Calculated properties

crystal & symmetry & case & functional & result & measured \\
\hline
rhombohedral K2SrNb6Cl18 & R-3 & - & HSE06 & E_form -1.70 eV atom⁻¹ & - \\
wurtzite cadmium telluride & P6_3mc & - & r2SCAN+rVV10 & E_form -0.52 eV atom⁻¹ & CdTe (zincblende, F-43m): formation enthalpy = -100 kJ/mol \\
monoclinic TmAgMo2O8 & P2/c & - & r²SCAN & E_form -2.33 eV atom⁻¹ & - \\
rhombohedral Li3BiTe3 & R-3 & - & HSE06 with spin-orbit coupling & energy gap Eg from the HSE06 hybrid functional with spin–orbit interaction 1.35 eV; VB-edge spin splitting Δv from HSE06 0.000 meV; coefficient of the k-linear term in the valence-band-edge spin splitting calculated with HSE06 0.00 eV Å; Rashba contribution to the spin texture at the valence band edge (HSE06) 0.00 %; conduction-band-edge spin splitting calculated with HSE06 0.000 meV; linear spin-splitting coefficient at the conduction band minimum (HSE06) 0.00 eV Å & - \\
tetragonal Ba2Nb5O9 & P4/mmm & Cl interstitial & r²SCAN & change in total magnetic moment of the cell on adding one Cl atom 0.00 Bohr magnetons & - \\
tetragonal AgIn3P2Se2 & P-4m2 & - & r2SCAN+rVV10 & cell volume per atom 26.5 Å³/atom & - \\
orthorhombic Y3Co3Cu & Cmcm & - & r²SCAN & ρ_calc 6.42 g/cc; formation energy ΔEcp relative to the most competing phases 44 meV per atom; cohesive energy of the solid 4.46 eV atom⁻¹; DOS at the Fermi level 0.33 per eV per atom & - \\
Li2MgGeO4 & Pmn21 & no spin & r2SCAN+U & theoretical band gap 4.72 eV & Li2MgGeO4 (orthorhombic Pmn2_1, Pmn21): band gap = 5.47 eV (powder, 300 K, diffuse reflectance spectroscopy) \\
orthorhombic Ag2HfSe2S & Cmc2_1 & - & r2SCAN+rVV10 & magnetic moment 0.00 Bohr magnetons per atom & - \\
monoclinic HgMn15O4F24 & Cm & - & r2SCAN+U & ρ_calc 4.76 g/cc & - \\
orthorhombic SrAg2GeS4 & I222 & - & r2SCAN+rVV10 & ρ_calc 4.73 g/cc; formation energy ΔEcp relative to the most competing phases -23 meV per atom; cohesive energy of the solid 3.97 eV atom⁻¹ & SrAg2GeS4 (tetragonal, I-42m): density = 4.688 g/cm³ (calculated from X-ray cell) \\
Ag4Al3 & Immm & (017) surface & r²SCAN & vacuum work function 4.53 eV & - \\
AgCuHgSnSe4 & I-4 & (001) surface & r2SCAN+rVV10 & γ_surf 0.51 J m-2 & - \\
Ba4Ge2Te5Se3 & P1 & neutral Te vacancy, Te-rich & r2SCAN+rVV10 & E_f 1.00 eV & - \\
osarsite (OsAsS) & - & (11-1) face & r2SCAN+rVV10 & γ_surf 1.83 J m-2 & - \\
orthorhombic Sr5W3O14 & Aea2 & - & G0W0@r2SCAN (with r2SCAN's spin-orbit coupling added) & theoretical lowest direct G₀W₀ quasiparticle gap including SOC 4.59 eV; theoretical energy of the minimum direct gap above Eg in G₀W₀ with SO coupling 0.23 eV & - \\